At the SevenNet-l3i5 (machine-learned potential) level, RbLaZr2O6 in #123 shows a Voigt–Reuss–Hill shear modulus of 79.55 GPa, an aggregate Young's modulus Y (VRH) of 203.5 GPa, an elastic tensor component C11 of 281.2 GPa, an elastic tensor component C12 of 73.19 GPa, an elastic tensor component C13 of 89.11 GPa and an elastic tensor component C33 of 319.2 GPa. At the PET-OMat-S (machine-learned potential) level, MnFe3 in #221 shows a Voigt–Reuss–Hill shear modulus of 68.92 GPa, an aggregate Young's modulus Y (VRH) of 142.4 GPa, an elastic tensor component C11 of 82.68 GPa, an elastic tensor component C12 of 34.91 GPa, an elastic tensor component C44 of 135.2 GPa and a polycrystalline Poisson's ratio ν (Hill average) of 0.033. According to PBE+D3, GeSSe in #156 has a Voigt–Reuss–Hill shear modulus of 19.40 GPa, an aggregate Young's modulus Y (VRH) of 49.21 GPa, an elastic tensor component C11 of 118.9 GPa, an elastic tensor component C12 of 41.70 GPa, an elastic tensor component C13 of 12.81 GPa and an elastic tensor component C33 of 29.48 GPa. At the PET-OMat-S (machine-learned potential) level, Sn2Ge2Se3Te3 in #8 shows a Voigt–Reuss–Hill shear modulus of 7.41 GPa and an aggregate Young's modulus Y (VRH) of 20.34 GPa. At the optB88-vdW level, tin monoxide (SnO) in #31 shows a Voigt–Reuss–Hill shear modulus of 8.78 GPa, an aggregate Young's modulus Y (VRH) of 22.16 GPa and a polycrystalline Poisson's ratio ν (Hill average) of 0.262. At the Stillinger-Weber (force field) level, Hg2SeTe in #156 (in the Cd2SeTe lattice) shows a Voigt–Reuss–Hill shear modulus of 16.02 GPa, an aggregate Young's modulus Y (VRH) of 43.12 GPa, an elastic tensor component C11 of 68.97 GPa, an elastic tensor component C12 of 37.25 GPa, an elastic tensor component C13 of 33.82 GPa and an elastic tensor component C33 of 73.38 GPa. At the rigid-ion Morse (force field) level, CaSrTi2O6 in Fm-3m shows a Voigt–Reuss–Hill shear modulus of 100.5 GPa, an aggregate Young's modulus Y (VRH) of 252.7 GPa, an elastic tensor component C11 of 271.0 GPa, an elastic tensor component C12 of 124.1 GPa, an elastic tensor component C44 of 124.0 GPa and a polycrystalline Poisson's ratio ν (Hill average) of 0.257. At the MACE-MPA-0+D3(BJ) (machine-learned potential) level, MgZnO2 in #8 shows a Voigt–Reuss–Hill shear modulus of 42.24 GPa and an aggregate Young's modulus Y (VRH) of 114.6 GPa. According to GGA-PBE, wurtzite zinc oxide in #186 has a Voigt–Reuss–Hill shear modulus of 41.10 GPa, an aggregate Young's modulus Y (VRH) of 111.5 GPa, an elastic tensor component C11 of 188.4 GPa, an elastic tensor component C12 of 107.4 GPa and an elastic tensor component C13 of 93.76 GPa. As measured, it has a shear modulus of 44.2 GPa, a Young's modulus of 124 GPa (wurtzite), a C11 of 209.7 GPa (single crystal), a C12 of 121.1 GPa (single crystal, 300 K) and a C13 of 106.1 GPa (300 K). At the SevenNet-l3i5 (machine-learned potential) level, AgNiCu2 in #99 shows a Voigt–Reuss–Hill shear modulus of 39.64 GPa, an aggregate Young's modulus Y (VRH) of 108.3 GPa, an elastic tensor component C11 of 207.1 GPa, an elastic tensor component C12 of 87.02 GPa, an elastic tensor component C13 of 119.6 GPa and an elastic tensor component C33 of 150.0 GPa. At the rigid-ion Morse (force field) level, SrCaSn2O6 in #225 shows a Voigt–Reuss–Hill shear modulus of 93.62 GPa, an aggregate Young's modulus Y (VRH) of 234.3 GPa, an elastic tensor component C11 of 300.9 GPa, an elastic tensor component C12 of 85.20 GPa, an elastic tensor component C44 of 85.18 GPa and a polycrystalline Poisson's ratio ν (Hill average) of 0.251. According to r2SCAN meta-GGA, cubic Laves phase NaPt2 has a Voigt–Reuss–Hill shear modulus of 70.83 GPa, an aggregate Young's modulus Y (VRH) of 180.1 GPa, an elastic tensor component C11 of 202.5 GPa, an elastic tensor component C12 of 95.89 GPa, an elastic tensor component C44 of 85.67 GPa and a polycrystalline Poisson's ratio ν (Hill average) of 0.272.